First-principles data

| Crystal | Symmetry | Case | Theory | Remark | Volume per atom [A^3/atom] | expt. |
|---|---|---|---|---|---|---|
| zinc-blende ZnS | - | +1% uniaxial deformation along [110] | LDA | - | 18.5 | unstrained ZnS (F-43m): volume = 19.84 Å³/atom (diffraction) |
| CuVO3 | Cmcm, orthorhombic | - | HSE06 | - | 14.2 | - |
| ZrV2Nb3 | Imm2, orthorhombic | - | GGA-PBEsol | - | 16.8 | - |
| Hf2TiSiC4 | P3m1, trigonal | at a pressure of 4 GPa | SevenNet-l3i5 (machine-learned potential) | doubtful: it relaxed to a cell whose proportions differ from the given one's by over 8% | 13.3 | - |
| Zr6PdIn | Pm-3, cubic | - | PET-MAD-S 1.6 (machine-learned potential) | - | 21.5 | - |
| Hf3VC4 | Pm-3m, cubic | - | PET-OMAD-S (machine-learned potential) | - | 11.4 | - |
| SbNS2Cl6 | Immm, orthorhombic | at a pressure of 1 GPa | HSE06+D3 | - | 25.2 | SbNS2Cl6 (Immm) at ambient pressure: volume = 26.22 Å³/atom (diffraction) |
| Cu3Te | Pm-3m, cubic | - | optB86b-vdW | - | 15.1 | - |